DFT results

Crystal, Space group, System, Method, Remark, Result, measured
PtBiSb, R3, "Si_Sb (site 2 of 2), 1 in 8", PET-OMAD-S (machine-learned potential), -, substitutional energy 0.28 eV, -
WSeS, P-3m1, "nanosheet, 5 layers", PBE+D3(BJ), -, cleavage energy Ecl 0.60 J m-2, -
(100) RuNiGe2 surface, Pmn21, 7.9 Å film, DFT-LDA, doubtful: it includes the strain energy of another functional's geometry, surface energy per unit area 1.96 J m-2, -
AlB2-type VB2, P6/mmm, "Mn_V, 1 in 8", r2SCAN+rVV10, -, electronic DOS in a window of about ±0.4 eV centered on the Fermi energy 0.367 states/eV per atom; spin polarization near the Fermi level 2.78 %; net spin magnetisation per cell 4.104 μB; largest on-site spin moment 2.869 μB, -
YSc4In2N7, Cm, "V_Sc (q = 0) (site 4 of 4), 28-atom cell", DFT (PBE), "doubtful: the moment doesn't fit the electron count, so bands are partly filled on this k-mesh", net spin magnetisation per cell 1.258 μB; largest on-site spin moment 0.278 μB, -
PdSeO4, C2/c, "Ag_Pd, 25% Ag", PW91, -, net spin magnetisation per cell 1 μB; largest on-site spin moment 0.307 μB, -
ordered Ge0.125Si0.875, I-42m, "V_Ge (q = 0), 32-atom cell", r2SCAN meta-GGA, -, mean outward relaxation of the nearest neighbours around the defect -0.023 Å; maximum atomic displacement in the host lattice 0.071 Å, -
HfZrSe2Te2, Pm, -, DFT-LDA, doubtful: it includes the strain energy of another functional's geometry, formation energy per atom -1.13 eV per atom, -
K2NiF4-type Rb2CdCl4, -, -, DFT (PBEsol), -, a-axis lattice constant 5.179 Å; cell length c 16.00 Å; calculated density 3.289 g/cc; mean nearest-neighbor separation 2.757 Å; nearest-neighbor distance averaged over Cl atoms 2.579 Å, "a = 5.195, c = 16.13 Å (single crystal, 295 K, single-crystal X-ray diffraction)"
(010) TaVH surface, Fdd2, 9.1 Å film, DFT-LDA, -, electronic DOS in a window of about ±0.2 eV centered on the Fermi energy 0.690 states/eV per atom, -
(11-20) NbSi3C4 surface, P3m1, 7.8 Å film, MACE-MPA-0 (machine-learned potential), -, surface energy per unit area 2.13 J m-2, -
(001) FeB-type HfSi surface, -, 10.3 Å film, DFT-LDA, -, work function Φ 4.27 eV, -
B2 CoFe, Pm-3m, "(110) surface, 7.9 Å film", DFT (PBEsol), -, surface energy per unit area 2.66 J m-2, -
ordered WS1.5Se0.5, P3m1, "P_S (site 3 of 3), 1 in 12", rVV10, -, a-axis lattice constant 3.262 Å; cell length c 12.49 Å; avg. dopant–NN distance (3 neighbors) 2.453 Å; relative change in volume per atom -0.413 %, -
cubic SrTiO3, -, "V_O (q = 0), 35-atom cell, from the pure elements", MACE-MPA-0 (machine-learned potential), -, formation enthalpy 4.71 eV, -
Sn3Ge5Si4, P3m1, "V_Sn (q = 0) (next to 3 Ge and 1 Si), 36-atom cell, from the pure elements", r2SCAN meta-GGA, -, formation enthalpy 0.85 eV, -
Nowotny–Juza LiZnP, -, -, r2SCAN meta-GGA, -, theoretical band gap 1.56 eV, band gap = 2.04 eV (optical measurement at room temperature)
MnNbO4, I-4m2, -, PET-OMat-S (machine-learned potential), doubtful: it relaxed to a cell whose proportions differ from the given one's by over 8%, V/N 13.0 Å³ per atom, -
TaRu2Al, P4/mmm, "Sn substituting for Al, 1 in 8", r2SCAN meta-GGA, doubtful, electronic DOS in a window of about ±0.4 eV centered on the Fermi energy 0.315 states/eV per atom, -
PtPd3Ge4, Pm, -, DFT (PBE), -, a-axis lattice constant 5.812 Å; b 3.659 Å; cell length c 6.272 Å, -
Al5P2As3, Imm2, -, PBE0, -, theoretical largest eigenvalue gap in the neighborhood of the Fermi level 2.806 eV; theoretical HOMO-LUMO gap 2.806 eV, -
SnBiSbTe4, R3m, "nanosheet, 1 layer", HSEsol, -, theoretical band gap 0.89 eV, -
rhombohedral Bi2Se3, R-3m, "sheet, 2 layers", PBEsol+D3(BJ), -, ionisation energy 5.60 eV, -
Fe2AlO4 spinel, Fd-3m, -, DFT (PBEsol), -, V/N 10.1 Å³ per atom, -